Computed values

| Formula | Symmetry | System | expt. | Functional | Mean atomic volume [Å3/atom] |
|---|---|---|---|---|---|
| orthorhombic ZrOHCl | No. 25 | (001) biaxial strain, ε = -0.8% | - | PBE | 14.2 |
| orthorhombic In4N3As | No. 25 | - | - | r²SCAN | 18.2 |
| C15 ZrMo2 | No. 227 | (001) biaxial strain, ε = -0.8% | unstrained ZrMo2 (Fd-3m): volume 18.20 Å³/atom (diffraction) | vdW-DF-cx | 17.7 |
| trigonal HfTiTa2Nb2C6 | No. 156 | uniaxially strained by +1.2% along [0001] | - | LDA | 10.9 |
| monoclinic Sn3Ge5 | No. 8 | - | - | LAK | 29.2 |
| trigonal GaAlAs2 | No. 156 | - | - | PBEsol | 22.8 |
| monoclinic gallium(III) oxide | - | (100) biaxial strain, ε = +1% | unstrained Ga2O3 (C2/m): volume 10.44 Å³/atom (273 K, diffraction) | GFN1-xTB (tight binding) | 11.3 |
| L12 LaPb3 | Pm-3m | -1% biaxial strain in the (001) plane | unstrained LaPb3 (Pm-3m): volume 29.52 Å³/atom (diffraction) | r2SCAN+SOC | 30.0 |
| orthorhombic Nb3Ru2Al7 | No. 69 | (100) biaxial strain, ε = -1.5% | - | MACE-MPA-0 (machine-learned potential) | 15.5 |
| CsCl-type PdAl | - | - | - | PBEsol | 14.1 |
| orthorhombic NbW2Mo2 | No. 42 | (001) biaxial strain, ε = +0.75% | - | PBE | 16.5 |
| tetragonal hafnia | No. 137 | (001) biaxial strain, ε = -2% | unstrained HfO2 (P21/c): volume 11.53 Å³/atom (diffraction) | PW91 | 10.9 |
| tetragonal KCoO2 | No. 82 | (001) biaxial strain, ε = +1.5% | unstrained KCoO2 (P4/nmm): volume 14.36 Å³/atom (diffraction) | PET-OMat-S (machine-learned potential) | 15.7 |
| tetragonal CuZnO2 | No. 115 | - | - | PBE | 12.0 |
| hexagonal samarium | No. 194 | - | volume 33.79 Å³/atom (diffraction) | PET-OMat-S (machine-learned potential) | 34.3 |
| trigonal SnPt2Te6 | No. 164 | uniaxially strained by -1.6% along [0001] | - | optB88-vdW | 28.5 |
| orthorhombic TaNbN2 | No. 38 | - | - | MACE-MPA-0 (machine-learned potential) | 10.9 |
| tetragonal ZnCdO2 | No. 123 | - | - | rSCAN | 11.7 |
| alpha-quartz BeF2 | P3121 | +1.5% biaxial strain in the (0001) plane | unstrained BeF2 (P3121): volume 11.21 Å³/atom (100 K, diffraction) | MACE-MPA-0+D3(BJ) (machine-learned potential) | 12.0 |
| ScGaO3 | R3c | - | - | PBEsol | 10.6 |
| tetragonal Ca2Cd6SiGe | No. 99 | uniaxially strained by -1.6% along [001] | - | PBEsol | 22.9 |
| monoclinic Mo2CoS4 | No. 12 | - | volume 15.82 Å³/atom (diffraction) | PBEsol | 14.6 |
| tetragonal InAlP2 | No. 115 | uniaxially strained by -3% along [001] | - | GFN1-xTB (tight binding) | 23.6 |
| monoclinic MgCd2Zn2Te5 | No. 12 | - | - | MACE-MPA-0 (machine-learned potential) | 26.7 |
| rhombohedral Ti4CN3 | No. 166 | (0001) biaxial strain, ε = -4.5% | - | GFN1-xTB (tight binding) | 8.9 |
| tetragonal LiAgIn2Te4 | No. 82 | - | - | LDA | 31.2 |
| orthorhombic tridymite (silica) | No. 20 | uniaxially strained by +1.5% along [010] | unstrained SiO2 (C2221): volume 15.08 Å³/atom (diffraction) | Tersoff (force field) | 15.7 |
| Ba3SrTa2O9 | P63/mmc | -0.8% biaxial strain in the (10-10) plane | unstrained Ba3SrTa2O9 (P63/mmc): volume 16.34 Å³/atom (diffraction) | PBEsol | 16.2 |
| trigonal Cd3ZnS2Se2 | No. 156 | - | - | Stillinger-Weber (force field) | 25.0 |
| ZnPbO2 | P4mm | - | - | rVV10 | 16.4 |
| tetragonal Si2GeSn | No. 115 | (001) biaxial strain, ε = -2% | - | GFN1-xTB (tight binding) | 24.5 |
| orthorhombic GePb2O6 | No. 21 | - | - | MACE-MPA-0 (machine-learned potential) | 23.6 |